Calculated properties

[PBE] InGaAl2N4 (P3m1), +1% biaxial strain in the (0001) plane: lattice constant a = 3.283 Å, lattice constant c = 10.62 Å, density = 4.937 g/cm³, mean distance to the nearest neighbour = 1.949 Å, shortest distance from Al to its first shell of neighbours = 1.883 Å, longest distance from Al to its first shell of neighbours = 1.974 Å
[PBEsol] VSn3S8 (vanadium tin sulfide), 2D form (remark: doubtful): lattice constant a = 7.172 Å, mean distance to the nearest neighbour = 2.456 Å, height between the outermost atoms = 2.999 Å
[PBEsol] Nb2AsP (Imm2), -1% biaxial strain in the (100) plane: lattice constant a = 3.384 Å, lattice constant b = 3.369 Å, lattice constant c = 11.33 Å, density = 7.501 g/cm³, mean distance to the nearest neighbour = 2.535 Å, shortest distance from As to its first shell of neighbours = 2.579 Å
[PBEsol] Cd2SeTe (Cm), +2% biaxial strain in the (001) plane: lattice constant a = 23.54 Å, lattice constant b = 4.541 Å, lattice constant c = 7.147 Å, density = 5.625 g/cm³, mean distance to the nearest neighbour = 2.713 Å, shortest distance from Te to its first shell of neighbours = 2.795 Å
[PBEsol] In4AlP5 (indium aluminum phosphide) (Cm), -0.75% uniaxial strain along [010]: lattice constant a = 13.59 Å, lattice constant b = 4.068 Å, lattice constant c = 10.04 Å, density = 4.398 g/cm³, mean distance to the nearest neighbour = 2.469 Å, shortest distance from P to its first shell of neighbours = 2.369 Å
[r2SCAN] KNaH4N2 (Pm), at 4.5 GPa: lattice constant a = 4.092 Å, lattice constant b = 3.412 Å, lattice constant c = 5.656 Å, density = 1.980 g/cm³, mean distance to the nearest neighbour = 1.399 Å, shortest distance from N to its first shell of neighbours = 1.021 Å
[PBEsol] Ga5AlP4As2 (Cm), -3% biaxial strain in the (100) plane: lattice constant a = 17.39 Å, lattice constant b = 3.783 Å, lattice constant c = 7.569 Å, density = 4.437 g/cm³, mean distance to the nearest neighbour = 2.346 Å, shortest distance from As to its first shell of neighbours = 2.402 Å
[PBE+D3(BJ)] Ga4TeSeS2 (P3m1), -2% uniaxial strain along [1-100]: lattice constant a = 3.725 Å, lattice constant c = 15.81 Å, density = 4.743 g/cm³, mean distance to the nearest neighbour = 2.435 Å, shortest distance from Se to its first shell of neighbours = 2.466 Å, longest distance from Se to its first shell of neighbours = 2.479 Å
[PBEsol] GeSiO4 (P21), +1.5% biaxial strain in the (001) plane: lattice constant a = 5.049 Å, lattice constant b = 5.087 Å, lattice constant c = 7.004 Å, density = 3.040 g/cm³, strain normal to the (001) plane = -0.233 %
[r2SCAN] Ti3C2Si MAX phase: lattice constant a = 3.071 Å, lattice constant c = 17.69 Å, density = 4.499 g/cm³, mean distance to the nearest neighbour = 2.208 Å, shortest distance from C to its first shell of neighbours = 2.091 Å, longest distance from C to its first shell of neighbours = 2.188 Å [experiment: a = 3.067 Å, density 4.53 g/cm³ (theoretical (X-ray) density)]
[PBEsol] cubic perovskite BaRuO3 (Pm-3m), +2% uniaxial strain along [111]: lattice constant a = 3.983 Å, density = 7.528 g/cm³, mean distance to the nearest neighbour = 2.152 Å, shortest distance from Ba to its first shell of neighbours = 2.793 Å, longest distance from Ba to its first shell of neighbours = 2.840 Å, mean transverse strain = -0.549 % [experiment: unstrained BaRuO3 (Pm-3m): a = 4.006 Å (powder X-ray diffraction)]
[PBEsol] HfVO4 (hafnium vanadium oxide) (P21/c): lattice constant a = 5.544 Å, lattice constant b = 4.717 Å, lattice constant c = 5.564 Å, density = 7.298 g/cm³, mean distance to the nearest neighbour = 1.944 Å, β of the conventional cell = 113.4 °